Simulation summary

crystal, space group, case, experiment, functional, V/N [Å³ per atom]
Sc6SeTe2, Pnma, -, -, r²SCAN+rVV10, 22.3
Al5Sb3Te3, Pmm2, -, -, r²SCAN+rVV10, 30.6
magnesium cadmium zinc telluride MgCdZn2Te4, I-4, -, -, DFT-r2SCAN, 31.4
bismuth copper oxyselenide (BiCuOSe), P4/nmm, -, -, r²SCAN+rVV10, 17.1
calcium thiogallate (CaGa2S4), Cccm, -, "CaGa2S4 (P21/c): volume 22.55 Å³/atom (270 K, diffraction)", DFT-r2SCAN, 22.2
terbium palladium germanide TbPd5Ge, P4/mmm, -, -, DFT-r2SCAN, 16.8
intermetallic Pd4Cu, I4/m, -, -, DFT-r2SCAN, 14.3
RuZn6, Fm-3m, -, -, DFT-r2SCAN, 14.9
Ga2AlN3, Imm2, -, -, DFT-PBEsol, 11.1
Ba3SeO6, R-3, -, -, r²SCAN+rVV10, 15.6
orthorhombic antiperovskite OSiSr3, -, -, volume 25.54 Å³/atom (diffraction), DFT-HSE06, 25.6
intermetallic Ru2MoAl, Fm-3m, -, -, DFT-r2SCAN, 14.1
CaF4La2S2, I4/mmm, -, -, DFT-r2SCAN, 17.2
Cu16Fe8Si7AsSe32, C2, -, -, DFT-r2SCAN, 21.2
zirconium indium nitride Zr7In3N2, Cmmm, -, -, DFT-PBEsol, 18.5
Cd5TeSe4, R3m, -, -, r²SCAN+rVV10, 29.6
MnCoGe, Pnma, -, -, DFT-r2SCAN, 13.0
intermetallic Y2NbCo2, Immm, -, -, DFT-r2SCAN, 19.5
intermetallic RhPb2, I4/mcm, -, volume 21.64 Å³/atom (diffraction), DFT-r2SCAN, 22.1
intermetallic Nb7Rh6, R-3m, -, -, DFT-r2SCAN, 16.1
barium niobium oxide Ba2Nb2O7, Cmc21, -, -, DFT-HSE06, 15.1
strontium indium nitride Sr4In2N, I41/amd, -, -, DFT-r2SCAN, 30.1
intermetallic Cr2Ir, Fd-3m, -, -, DFT-r2SCAN, 12.2
MnCo4Ge6, P-3m1, no spin, -, DFT-r2SCAN, 12.7
PtSbSi, Pbca, -, volume 18.99 Å³/atom (diffraction), r²SCAN+rVV10, 19.3
intermetallic Ta3NbCo2, Fmm2, -, -, DFT-r2SCAN, 15.3
YMoO3, R-3, -, -, r²SCAN+U, 13.3
AgAsO3, R-3, -, AgAsO3 (Pca21): volume 13.57 Å³/atom (diffraction), DFT-r2SCAN, 11.9
Ca3Ag3Ga8, Immm, -, -, DFT-r2SCAN, 19.4
niobium nickel arsenide NbNiAs, Pnma, -, -, r²SCAN+rVV10, 14.0
strontium polonide (SrPo), Fm-3m, -, volume 39.23 Å³/atom (diffraction), DFT-r2SCAN, 40.3
Bi6O16P2Ti, C2, -, -, r²SCAN+rVV10, 13.5